formula & space group & case & method & remark & result & experiment \\
\hline
BaAg₂CuF₈ & I4̄, no. 82 & at a pressure of 15 GPa & r²SCAN & - & lattice parameter a 5.754 angstrom; c lattice constant 8.647 angstrom; mass density 6.597 g/cm³; nearest-neighbor distance averaged over all atoms 1.993 angstrom; relative volume change -13.94 % & - \\
AgCuIn & P-6m2 & - & r²SCAN & - & theoretical band gap Eg 0.00 eV & - \\
Ni2CuSn & Fm-3m & +2% uniaxial strain along [110] & optB88-vdW & - & mean atomic volume 13.6 Å3/atom & unstrained Ni2CuSn (Fm-3m): volume = 13.05 Å³/atom (diffraction) \\
Ti₂CrN₃ & I4/mmm, no. 139 & (001) in-plane biaxial strain of -2.25% & GGA-PBEsol & - & magnetization M 0.31 μ_B/atom & - \\
NdNiAl2 & Cmcm & +2% uniaxial strain along [001], other dimensions held & r²SCAN & doubtful: the run may have ended in a false, metastable or unconverged electronic or spin state & magnetization M 0.98 μ_B/atom & - \\
AlB₅N₆ & P3m1, no. 156 & - & r²SCAN & - & lattice parameter a 2.645 angstrom; c lattice constant 13.14 angstrom; mass density 3.442 g/cm³; nearest-neighbor distance averaged over all atoms 1.576 angstrom; shortest center-to-vertex distance in the N coordination polyhedron 1.529 angstrom; d_max from N to its first coordination shell 1.618 angstrom & - \\
Ca₃RuFe₂O₉ & P4/mmm, no. 123 & at the lattice parameters of Sr₃RuFe₂O₉ & r²SCAN & - & density of electronic states g(E) within roughly 0.4 eV on either side of the Fermi level 0.202 states/eV per atom; degree of spin polarisation around EF 2.05 %; highest spin magnetic moment among all atomic sites 3.558 μB & - \\
CuIn₂AsSe₂ & I4̄m2, no. 119 & - & MACE-MPA-0 (machine-learned potential) & - & modulus of rigidity (Hill average) 19.55 GPa; Young's modulus (Voigt–Reuss–Hill average) 51.99 GPa; C11 81.24 GPa; C12 27.18 GPa; C13 43.12 GPa; C33 67.84 GPa & - \\
Cs₂NaCrI₆ & P3̄m1, no. 164 & - & MN15-L & - & magnetization M 0.30 μ_B/atom & - \\
Fe₇Ni & Pmmm, no. 47 & (100) in-plane biaxial strain of +1% & GGA-PBEsol & - & magnetization M 2.16 μ_B/atom & - \\
Cu2CdHfSe4 & I-42m & +1% uniaxial strain along [001], other dimensions held & GGA-PBEsol & - & elastic strain energy 0.357 meV per atom; uniaxial stress σ (positive in tension) 0.818 GPa & - \\
YAuOS & Cmme, no. 67 & +2% equibiaxial strain in (001), other strain components zero & OFR2 & - & electron effective mass m* 1.13 m0 & - \\